| crystal | symmetry | system | functional | remark | result | lab value |
|---|---|---|---|---|---|---|
| W3ZrGeSi4 | Cm, monoclinic | - | rev-vdW-DF2 | - | enthalpy of formation 0.0 eV/atom | - |
| In2S3 | R-3 | (11-20) surface, 12.9 Å film | PBE+D3 | - | electron affinity 5.2 eV | - |
| In3PAsSb (100) | Imm2, orthorhombic | 4.4 Å film | LAK | doubtful: it includes the strain energy of another functional's geometry | surface energy 0.4 J/m2 | - |
| ordered Cd0.25Zn0.75S | P-43m, cubic | Zn_Cd⁰ defect, 32-atom cell | PBE0@PBE | - | calculated widest band gap in the vicinity of the Fermi level 3.480 eV; calculated highest occupied to lowest unoccupied eigenvalue gap 3.480 eV | Cd0.25Zn0.75S (alloy, P63mc): band gap 3.2 eV (film, optical absorption) |
| Sc2Hf2Cu3Ag | I4mm, tetragonal | - | LAK | doubtful: it includes the strain energy of another functional's geometry | enthalpy of mixing ΔH_mix from the P4/mmm end members ScHfCu2 and ScHfAg2 15.95 meV/atom | - |
| TiCu (11-20) | P-6m2, hexagonal | 6.8 Å film | BLYP | doubtful: it includes the strain energy of another functional's geometry | surface energy 1.3 J/m2 | - |
| Al6In2Te2Se3S3 | P3m1 | - | PBE+D3(BJ) | - | electron effective mass m* 0.93 m0 | - |
| B2 NiAl | - | - | EAM (force field) | - | atomic volume 11 Å³ per atom | volume 11.96 Å³/atom (diffraction) |
| ordered BiBr0.5I2.5 | Cm, monoclinic | Bi_i⁰ defect, 24-atom cell, from the pure elements | PBE+D3(BJ) | - | formation energy 1.5 eV | - |
| W2CoNi (110) | Pmmm, orthorhombic | 10.9 Å film | PBE | - | average nearest-neighbor distance ⟨dNN⟩ 2.581 Å; film thickness t from the outermost nuclear positions 8.642 Å; closest atom–atom distance 2.538 Å | - |
| MnS | R-3m, rhombohedral | O_i⁰ defect, 28-atom cell, Mn-rich | PBEsol | - | formation energy -0.9 eV | - |
| Al12As9Sb2P | Pm, monoclinic | - | LDA | doubtful: it includes the strain energy of another functional's geometry | enthalpy of formation -0.4 eV/atom | - |
| ordered Hf0.25Zr0.75O2 | Pmm2, orthorhombic | - | PBE0@PBE | - | calculated widest band gap in the vicinity of the Fermi level 6.877 eV; calculated highest occupied to lowest unoccupied eigenvalue gap 6.877 eV | - |
| M'-YTaO4 | - | - | PBE0 | - | calculated widest band gap in the vicinity of the Fermi level 6.437 eV; calculated highest occupied to lowest unoccupied eigenvalue gap 6.437 eV | band gap 5.1 eV (powder, absorption edge and luminescence excitation) |
| LaI2 | I4/mmm, tetragonal | two-dimensional crystal, 2 layers | PBE+D3(BJ) | - | average nearest-neighbor distance ⟨dNN⟩ 3.345 Å; height difference Δz between the highest and lowest atoms 10.67 Å; average layer spacing d_avg 6.875 Å | - |
| NaMnSb (100) | P4/nmm, tetragonal | 6.5 Å film | MACE-MPA-0 (machine-learned potential) | not the ground state | surface energy 0.5 J/m2 | - |
| TiO2 (010) | Pnma, orthorhombic | 7.5 Å film | HSE06 | - | electron affinity 3.9 eV | TiO2 (rutile, P42/mnm): electron affinity 4 eV (single crystal, derived from Au barrier height, assuming effective mass 9 m0, Au Schottky barrier) |
| YInB2N4 (010) | Cm, monoclinic | 4.3 Å film | HSE06@PBE | - | calculated Eg^dir 1.801 eV | - |
| alpha-AlF3 | R-3c, rhombohedral | V_F⁰ defect, 32-atom cell | r²SCAN | - | net μ_spin per cell 1 μB; maximum spin magnetic moment on a single atom 0.079 μB | - |
| rock salt NaCl (110) | Fm-3m, cubic | 9.9 Å film | WC | - | calculated energy band gap 4.3 eV | bulk NaCl (Fm-3m): band gap 9.0 eV |
| SO6I2 | C2/c, monoclinic | two-dimensional crystal, 2 layers | PBE+D3(BJ) | - | cleavage energy Ecl 0.2 J/m2 | - |
| Ta2NbW5C2N6 | I4mm, tetragonal | - | PET-OMAD-S (machine-learned potential) | doubtful: it relaxed to a cell whose proportions differ from the given one's by over 8% | enthalpy of formation -0.5 eV/atom | - |
| spinel ZnAl2S4 | - | - | PBE0@PBE | - | calculated widest band gap in the vicinity of the Fermi level 4.124 eV; calculated highest occupied to lowest unoccupied eigenvalue gap 4.124 eV | band gap 3.42 eV (spinel) |
| SnGe2SeTe2 (11-20) | P3m1, trigonal | 6.3 Å film | HSE06@PBE | - | calculated energy band gap 1.1 eV | - |